* ordered Mg0.75Zn0.25S (Pmn21), temperature: 300: r2SCAN+rVV10 lattice contribution to the thermal conductivity at 300 K, maximized over direction (Boltzmann equation, r2SCAN functional) 14.33 W/m·K, direction-averaged phonon thermal conductivity of the isotopically pure crystal at 300 K from the Boltzmann transport equation with r2SCAN 14.05 W/m·K, four-phonon scattering rate of heat-carrying phonons normalized to their total rate at 300 K (Boltzmann equation, r2SCAN functional) 10.3 %, mean free path above which phonons carry half of the heat at 300 K (Boltzmann transport, r²SCAN) 89.8 nm, κ_lat along the a axis at 300 K from the phonon Boltzmann equation in r2SCAN 13.97 W/m·K, lattice thermal conductivity along the b axis at 300 K (BTE, r2SCAN) 12.00 W/m·K
* TlFeBr3 (Pnma), (0 1 1) surface: r2SCAN+rVV10 specific surface energy 0.31 J m-2
* Mg2ZnBN3 (P63/mmc): HSE06 calculated bandgap 2.10 eV
* beta-PdCu: r2SCAN ΔH_f -0.12 eV/atom; vs measured: formation enthalpy -25.3 kJ/mol
* LiGaTeS (Pna21), temperature: 600, bands: hse06, carriers: electrons, doping: 19: perturbation theory (r2SCAN) clamped-ion permittivity ε_∞ used for AMSET transport calculations 5.9
* ScTi4N5 (Immm): r2SCAN, quasi-harmonic to first order r²SCAN orientation-averaged coefficient of linear thermal expansion at 300 K 7.6 ×10⁻⁶ K⁻¹, mean α_L (r²SCAN, 300–1000 K) 9.22 ×10⁻⁶ K⁻¹, mode-averaged Grüneisen parameter at 300 K calculated with the r²SCAN functional 1.94, constant-volume thermal pressure coefficient at 300 K from the r2SCAN functional 6.14 MPa/K
* CaFe2O4-type BaDy2O4: PBE0 static dielectric constant κ 18.4
* YMoB4 (Pbam): a photodiode's simulation (drift-diffusion, with HSE06's gap and AMSET on r2SCAN's bands) bandwidth (BW) as a photodiode 22.84 GHz, product of 3 dB bandwidth and QE 22.84 GHz, photodiode saturation current density 2599.8 A/cm², QE (λ = 580 nm) 100 %
* Sn4TeS3 (Pm): Boltzmann equation in r2SCAN+rVV10 off-diagonal share of the lattice thermal conductivity at 300 K from r2SCAN Boltzmann transport 8.84 %, highest-to-lowest directional ratio of lattice thermal conductivity κ_l at 300 K obtained by solving the BTE with r2SCAN force constants 4.04, lattice contribution to the thermal conductivity along the least conducting axis at 300 K, calculated by solving the BTE with the r²SCAN functional 0.57 W/m·K, ⟨Γ/ω⟩ (phonon BTE, r2SCAN, 300 K) 2.78 %, κ_l,avg (300 K, phonon BTE, r2SCAN) 1.27 W/m·K
* Sm3Co6Sn5 (Immm): PBEsol density ρ 9.20 g/cc, energy relative to the most stable decomposition products 53 meV atom⁻¹, electronic DOS g(E_F) 0.95 per eV per atom
* SrMg5Sb4 (P-3m1), temperature: 300: HSE06 κ_L along the highest-κ_L direction (BTE, HSE06, 300 K) 1.30 W/m·K, isotopically pure mean κ_L at 300 K (HSE06, BTE) 1.27 W/m·K, four-phonon scattering fraction for heat-carrying phonons at 300 K (BTE, HSE06) 17.0 %, HSE06 BTE mean free path Λ_50 at 50% thermal conductivity accumulation at 300 K 7.5 nm, phonon thermal conductivity along a at 300 K from the BTE with HSE06 force constants 1.23 W/m·K, κ_lat along the b axis at 300 K from the phonon Boltzmann equation in HSE06 1.23 W/m·K
* ordered Mg0.25Zn0.75Se (P-43m): r2SCAN calculated bandgap 2.13 eV
* NbIBr2Cl (C2/m), (0 0 1) surface: r2SCAN+rVV10 specific surface energy 0.12 J m-2
* TlNbO4 (P2/c): HSE06 κ_L along the highest-κ_L direction (BTE, HSE06, 300 K) 6.60 W/m·K
* Sc3SbTe2 (R-3m): r2SCAN+rVV10, at 300 K with vibrations equilibrium volume at 300 K (r2SCAN + phonons) 25.60 Å^3/atom
* In2Ti5N3 (R-3m): r2SCAN electrical resistivity due to phonon scattering at 300 K in the direction of highest conductivity (r²SCAN plus any spin-orbit coupling correction) 54.18 μΩ cm, ρ_ph(300 K) × density 377.6 μΩ cm g/cm³